Simulation summary

compound, space group, lab value, functional, electronic permittivity by r2SCAN
Al1 K1 Te2, "C2/c, monoclinic", -, r2SCAN, 4.94
In3 S6 Sc1, "R3, rhombohedral", -, r2SCAN, 7.72
IGZO, "R3m, rhombohedral", ZnInGaO4 (phase not stated): electronic permittivity 3.6, r2SCAN, 4.06
tetragonal hafnium dioxide, -, HfO2 (phase not stated): electronic permittivity 4 (from refractive index squared), r2SCAN, 4.73
Dy1 Na1 S2, "R-3m, rhombohedral", -, r2SCAN, 4.85
F8 H2 Na2 Pt1, "C2/m, monoclinic", -, r2SCAN, 2.22
Ge2 Se6 Si1, "C2/c, monoclinic", -, r2SCAN, 7.27
B8 La9 Na3 O27, "P-62m, hexagonal", -, r2SCAN, 3.55
altaite (lead(II) telluride), -, electronic permittivity 32.8, r2SCAN, 22.72
Al2 Na7 Sb5, "P21/m, monoclinic", -, r2SCAN, 9.34
Mg7 O12 Sn1 Zn4, "P3m1, trigonal", -, r2SCAN, 4.40
Ag3 P2 S8 Y1, "C2/c, monoclinic", -, r2SCAN, 5.81
CaO2, C2/c, -, r2SCAN, 3.20
Al3 N5 Sr3, "P-1, triclinic", -, r2SCAN, 4.89
sodium monosilicide, "C2/c, monoclinic", -, r2SCAN, 7.69
As4 Si3, "P-43m, cubic", -, r2SCAN, 13.55
strontium fluorosilicate, "R-3m, rhombohedral", -, r2SCAN, 2.12
zinc-blende CdSe, F-43m, CdSe (P63mc): electronic permittivity 6.4, r2SCAN, 6.53
Pb2MgO3, Pnma, -, r2SCAN, 5.41
Al1 Ba1 O6 Sr1 Ta1, "F-43m, cubic", -, r2SCAN, 4.17
Al1 Cd1 S1 Sb1, "R3m, rhombohedral", -, r2SCAN, 7.65
As1 K3 Se3, "P213, cubic", -, r2SCAN, 3.85
ordered In0.75Ga0.25P, "P-43m, cubic", -, r2SCAN, 9.71
Li1 P1 Sr1, "P63/mmc, hexagonal", -, r2SCAN, 6.96
dicalcium germanate, "Pbam, orthorhombic", -, r2SCAN, 3.70
Ag2 Cd1 Ge1 Se4, "I-4, tetragonal", -, r2SCAN, 8.47
As3 Sb1 Te6, "Cm, monoclinic", -, r2SCAN, 30.91
luzonite Ga3AlAs4, P-43m, -, r2SCAN, 10.69
Ag2 Al1 In1 Se4, "I-4, tetragonal", -, r2SCAN, 6.97
As1 Se2, "C2, monoclinic", -, r2SCAN, 9.44
MgZn4O5, P3m1, -, r2SCAN, 3.96
stannite Cu2CdSnS4, I-42m, -, r2SCAN, 9.91